Computed values

PBE+D3(BJ) gives NbMo₃S₇Se [P3m1] (+1% (0001) biaxial strain) a lattice parameter along the a axis of 3.234 Å, a length of lattice vector c of 24.05 Å, a mass per unit volume of 5.214 g/cc, an avg. NN distance r_NN of 2.434 Å, a shortest Nb–neighbor distance in the first coordination shell of 2.450 Å and a longest center-to-vertex distance in the Nb coordination polyhedron of 2.451 Å.
DFT (PBE) predicts that tetragonal CaTiO₃ perovskite has a lattice parameter along the a axis of 5.409 Å, a length of lattice vector c of 7.829 Å, a mass per unit volume of 3.942 g/cc, an avg. NN distance r_NN of 2.057 Å, a shortest Ca–neighbor distance in the first coordination shell of 2.442 Å and a longest center-to-vertex distance in the Ca coordination polyhedron of 2.705 Å. Experimentally, it has a = 5.498, c = 7.783 Å (tetragonal, high-temperature phase, between 1498 and 1634 K). Experimentally, CaTiO3 (perovskite, Pnma) has a density of 4 g/cm³ (specific gravity).
DFT (PBE) predicts that Ru₂NiAl₃ [Pmmm] (+0.75% uniaxial strain parallel to [100]) has a lattice parameter along the a axis of 3.056 Å, a b-axis lattice constant of 4.141 Å, a length of lattice vector c of 12.46 Å, a mass per unit volume of 7.199 g/cc, an avg. NN distance r_NN of 2.543 Å and a shortest Ru–neighbor distance in the first coordination shell of 2.507 Å.
DFT (PBEsol) gives RuCo₂PdSi₈ [Pmmm] (external pressure of 8 GPa) a lattice parameter along the a axis of 3.710 Å, a b-axis lattice constant of 5.769 Å, a length of lattice vector c of 7.400 Å, a mass per unit volume of 5.768 g/cc, an avg. NN distance r_NN of 2.290 Å and a shortest Si–neighbor distance in the first coordination shell of 2.247 Å.
DFT (PBEsol) predicts that ordered Sn₀.₅Ge₀.₂₅Si₀.₂₅ [R3m] has a lattice parameter along the a axis of 4.278 Å, a length of lattice vector c of 20.95 Å, a mass per unit volume of 5.073 g/cc and an avg. NN distance r_NN of 2.608 Å.
PBE+D3(BJ) predicts that kochkarite (PbBi₄Te₇) [P3̄m1] (+2.4% uniaxial strain parallel to [112̄0]) has a lattice parameter along the a axis of 4.423 Å, a length of lattice vector c of 23.65 Å, a mass per unit volume of 7.915 g/cc, an avg. NN distance r_NN of 3.121 Å, a shortest Pb–neighbor distance in the first coordination shell of 3.211 Å and a longest center-to-vertex distance in the Pb coordination polyhedron of 3.221 Å. In the lab, unstrained PbBi4Te7 (kochkarite, P-3m1) shows a density of 7.89 g/cm³ (calculated from X-ray cell). In the lab, unstrained PbBi4Te7 (hexagonal layered, alternating Bi2Te3 and PbBi2Te4 blocks, P-3m1) shows a = 4.455, c = 24.155 Å (300 K, powder XRD).
DFT (PBE) gives ordered ScAl₀.₅Ga₀.₅O₃ [Cm] a lattice parameter along the a axis of 11.96 Å, a b-axis lattice constant of 3.089 Å, a length of lattice vector c of 6.408 Å, a mass per unit volume of 4.143 g/cc, an avg. NN distance r_NN of 1.942 Å and a ∠(a, c) of the conventional cell of 106.8 °.
PBE+D3(BJ) gives ZrTiI8 [C2] a lattice parameter along the a axis of 13.30 Å, a b-axis lattice constant of 8.156 Å, a length of lattice vector c of 6.939 Å, a mass per unit volume of 5.092 g/cc, an avg. NN distance r_NN of 2.717 Å and a ∠(a, c) of the conventional cell of 90.38 °.
DFT (PBEsol) gives ordered Ba₀.₅Sr₀.₅TiO₃ [P4/mmm] a lattice parameter along the a axis of 3.937 Å, a length of lattice vector c of 7.869 Å, a mass per unit volume of 5.674 g/cc, an avg. NN distance r_NN of 2.119 Å, a shortest Sr–neighbor distance in the first coordination shell of 2.737 Å and a longest center-to-vertex distance in the Sr coordination polyhedron of 2.784 Å.
DFT (PBEsol) gives Ca2Pd2Ge [Fdd2] (+1% biaxial strain in the (100) plane) a lattice parameter along the a axis of 9.755 Å, a b-axis lattice constant of 15.53 Å, a length of lattice vector c of 5.602 Å, a mass per unit volume of 5.722 g/cc, an avg. NN distance r_NN of 2.703 Å and a shortest Ge–neighbor distance in the first coordination shell of 2.485 Å.
DFT (PBE) gives SrPbSn₂O₆ [I4̄2m] (-2% uniaxial strain parallel to [001]) a lattice parameter along the a axis of 5.793 Å, a length of lattice vector c of 8.211 Å, a mass per unit volume of 7.571 g/cc, an avg. NN distance r_NN of 2.181 Å, a shortest O–neighbor distance in the first coordination shell of 2.053 Å and a longest center-to-vertex distance in the O coordination polyhedron of 2.092 Å.
rVV10 predicts that ordered Sn₀.₁₂₅Ge₀.₈₇₅Se [Cm] has a lattice parameter along the a axis of 9.006 Å, a b-axis lattice constant of 7.971 Å, a length of lattice vector c of 11.38 Å, a mass per unit volume of 5.119 g/cc, an avg. NN distance r_NN of 2.625 Å and a ∠(a, c) of the conventional cell of 90.20 °.
DFT (PBEsol) predicts that Sn₂OF₅ [C2/m] has a lattice parameter along the a axis of 9.214 Å, a b-axis lattice constant of 6.705 Å, a length of lattice vector c of 8.331 Å, a mass per unit volume of 5.027 g/cc, an avg. NN distance r_NN of 2.018 Å and a ∠(a, c) of the conventional cell of 116.6 °. Measurements on it find a = 9.16, b = 6.643, c = 8.339 Å (293 K, diffraction structure refinement, on the paper's own axes).
DFT (PBEsol) gives ordered Ge₀.₇₅Si₀.₂₅ [C2/m] (-1.6% (100) biaxial strain) a lattice parameter along the a axis of 7.939 Å, a b-axis lattice constant of 7.822 Å, a length of lattice vector c of 6.768 Å, a mass per unit volume of 4.723 g/cc, an avg. NN distance r_NN of 2.379 Å and a shortest Ge–neighbor distance in the first coordination shell of 2.383 Å.
DFT (PBEsol) predicts that CdBiS₂Cl [Pnma] has a lattice parameter along the a axis of 9.386 Å, a b-axis lattice constant of 3.954 Å, a length of lattice vector c of 12.52 Å, a mass per unit volume of 6.017 g/cc, an avg. NN distance r_NN of 2.604 Å and a shortest Cl–neighbor distance in the first coordination shell of 2.676 Å. In the lab, it shows a = 9.541 Å (293.15 K, X-ray diffraction, on the paper's own axes).
DFT (PBE) predicts that SrAl₂HfO₆ [Imm2] has a lattice parameter along the a axis of 5.377 Å, a b-axis lattice constant of 7.509 Å, a length of lattice vector c of 5.250 Å, a mass per unit volume of 6.519 g/cc, an avg. NN distance r_NN of 1.971 Å and a shortest Al–neighbor distance in the first coordination shell of 1.848 Å.
DFT (PBEsol) predicts that SnSi₅Ge₆ [Pmm2] (-0.75% uniaxial strain parallel to [010]) has a lattice parameter along the a axis of 3.990 Å, a b-axis lattice constant of 11.91 Å, a length of lattice vector c of 5.648 Å, a mass per unit volume of 4.300 g/cc, an avg. NN distance r_NN of 2.415 Å and a shortest Ge–neighbor distance in the first coordination shell of 2.387 Å.
DFT (PBE) predicts that Cu₂SnO₃ [Cc] (remark: doubtful) has a lattice parameter along the a axis of 6.008 Å and a ∠(a, c) of the conventional cell of 113.6 °.
rev-vdW-DF2 gives SnSb2Te4 [R-3m] a lattice parameter along the a axis of 4.366 Å, a length of lattice vector c of 41.51 Å, a mass per unit volume of 6.344 g/cc and an avg. NN distance r_NN of 3.084 Å. In the lab, it shows a = 4.298, c = 41.57 Å (X-ray diffraction) and a density of 6.493 g/cm³ (trigonal, calculated from lattice parameters).
DFT (PBE) predicts that Sr₂VNbO₆ [P4/mmm] has a lattice parameter along the a axis of 5.629 Å, a length of lattice vector c of 3.983 Å, a mass per unit volume of 5.461 g/cc, an avg. NN distance r_NN of 2.152 Å, a shortest V–neighbor distance in the first coordination shell of 1.992 Å and a longest center-to-vertex distance in the V coordination polyhedron of 1.996 Å.
r2SCAN meta-GGA gives tetragonal TlS [I4/mcm] (external pressure of 2 GPa) a lattice parameter along the a axis of 7.686 Å, a length of lattice vector c of 6.821 Å, a mass per unit volume of 7.794 g/cc, an avg. NN distance r_NN of 2.749 Å, a shortest Tl–neighbor distance in the first coordination shell of 2.562 Å and a longest center-to-vertex distance in the Tl coordination polyhedron of 3.410 Å. Experimentally, TlS (TlSe type, I4/mcm) at ambient pressure has a = 7.77, c = 6.79 Å (normal conditions). Experimentally, TlS (tetragonal, I4/mcm) at ambient pressure has a density of 7.61 g/cm³.
r2SCAN meta-GGA gives WTiSi₂ [Pmc2₁] (+1.5% uniaxial strain parallel to [010]) a lattice parameter along the a axis of 3.876 Å, a b-axis lattice constant of 4.902 Å, a length of lattice vector c of 6.055 Å, a mass per unit volume of 8.311 g/cc, an avg. NN distance r_NN of 2.492 Å and a shortest W–neighbor distance in the first coordination shell of 2.541 Å.
DFT (PBEsol) gives Hg2MgSTe2 [Imm2] (+1% uniaxial strain along [100]) a lattice parameter along the a axis of 4.511 Å, a b-axis lattice constant of 4.473 Å, a length of lattice vector c of 18.16 Å, a mass per unit volume of 6.461 g/cc, an avg. NN distance r_NN of 2.662 Å and a shortest Hg–neighbor distance in the first coordination shell of 2.623 Å.
r2SCAN meta-GGA predicts that Ge3Hf3N8 [P-6] has a lattice parameter along the a axis of 8.511 Å, a length of lattice vector c of 3.253 Å, a mass per unit volume of 7.042 g/cc, an avg. NN distance r_NN of 1.902 Å, a shortest Ge–neighbor distance in the first coordination shell of 1.841 Å and a longest center-to-vertex distance in the Ge coordination polyhedron of 1.908 Å.